Calculated properties

crystal & space group & observed & functional & E$_f$ [eV per atom] \\
\hline
NaCl-type SrS & - & formation enthalpy -108.3 kcal/mol (298 K) & r²SCAN & -2.46 \\
PbF$_2$ & Fm$\bar{3}$m, #225 & formation enthalpy -675.99 kJ/mol (β, 298.15 K) & rev-vdW-DF2 & -2.45 \\
cubic Laves phase LaAl$_2$ & Fd$\bar{3}$m, #227 & formation enthalpy -150.62 kJ/mol (298 K) & r²SCAN & -0.54 \\
TlCuSe2 & I-42d & formation enthalpy -97.2 kJ/mol (298 K, EMF) & LAK & -0.28 \\
yellow-phase CsSnI3 & Pnma & - & r²SCAN0 & -1.10 \\
CsLaP$_4$O$_{12}$ & P2$_1$, #4 & - & r²SCAN & -2.67 \\
tenorite (CuO) & - & formation enthalpy -157.3 kJ/mol (monoclinic) & r²SCAN & -0.76 \\
hexagonal ReB2 & P63/mmc & - & GGA-PBE & -0.43 \\
CsCl-type NH$_4$Cl & P$\bar{4}$3m, #215 & NH4Cl (sal ammoniac, Pm-3m): formation enthalpy -75.15 kcal/mol & HSEsol & -0.71 \\
HfAu$_3$ & Pmmn, #59 & - & vdW-DF3-opt2 & -0.52 \\
Zr$_5$Sn$_3$ & P6$_3$/mcm, #193 & formation enthalpy -570 kJ/mol & rev-vdW-DF2 & -0.59 \\
Ca2Fe2O5 & Pnma & formation enthalpy -2.4636 eV/atom (298 K) & GGA-PBEsol & -2.12 \\
CsOH & Cmc2$_1$, #36 & CsOH (Cmcm): formation enthalpy -417 kJ/mol (298 K) & PBE0 & -1.31 \\
klockmannite CuSe & P6$_3$/mmc, #194 & formation enthalpy -39.5 kJ/mol (α, 298.15 K, direct synthesis calorimetry) & SCAN & -0.15 \\
ZnBi2B2O7 & Pba2, #32 & - & HSE & -1.82 \\
LuIr$_2$ & Fd$\bar{3}$m, #227 & - & vdW-DF2 & -0.84 \\
Pd$_2$ZrSn & Fm$\bar{3}$m, #225 & - & GGA-PBEsol & -0.77 \\
SrHfO$_3$ & Pnma, #62 & formation enthalpy -1784 kJ/mol, or -3.697 eV/atom (298 K, Kubaschewski's thermochemical tables) & revPBE & -3.17 \\
Heusler Ru$_2$TiSn & Fm$\bar{3}$m, #225 & - & r²SCAN & -0.65 \\
FeSO$_4$ & Pnma, #62 & FeSO4 (phase not stated): formation enthalpy -928.4 kJ/mol, or -1.604 eV/atom (298 K) & r²SCAN+rVV10 & -1.51 \\
calcite-type MnCO3 & - & formation enthalpy -213.9 kcal/mol (crystalline) & BEEF-vdW & -1.52 \\
Mn5Si3-type Zr$_5$Si$_3$ & P6$_3$/mcm, #193 & formation enthalpy -138 kcal/mol (298 K) & LAK & -0.83 \\
KCN & Pmmn & KCN (Fm-3m): formation enthalpy -112.5 kJ/mol (298 K) & LDA & -0.26 \\
CsGdZnTe$_3$ & Cmcm, #63 & - & HSEsol & -1.27 \\
Y$_3$Sc$_2$Al$_3$O$_{12}$ & Ia$\bar{3}$d, #230 & - & revPBE+D3 & -3.39 \\
ferroelectric NaNO$_2$ & - & formation enthalpy -359 kJ/mol (rhombic, 298 K) & revPBE & -0.78 \\
C15 ScAl$_2$ & - & formation enthalpy -141.6 kJ/mol (reaction calorimetry) & vdW-DF3-opt2 & -0.50 \\
smithsonite (ZnCO$_3$) & R$\bar{3}$c, #167 & formation enthalpy -194.2 kcal/mol (298 K) & LAK & -1.64 \\
C15 LaRh2 & Fd-3m & - & PET-MAD (a learned potential that was trained on r²SCAN), at its own relaxed structure and not DFT's & -0.74 \\
rock-salt YbS & Fm-3m & formation enthalpy -97.9 kcal/mol (298 K) & MS2 & -2.28 \\
GdAg$_2$ & I4/mmm, #139 & - & r²SCANh & -0.24 \\
rock-salt PbTe & Fm-3m & formation enthalpy -73.2 kJ/mol, or -0.379 eV/atom (B1, 298 K) & r²SCAN+D3 & -0.49 \\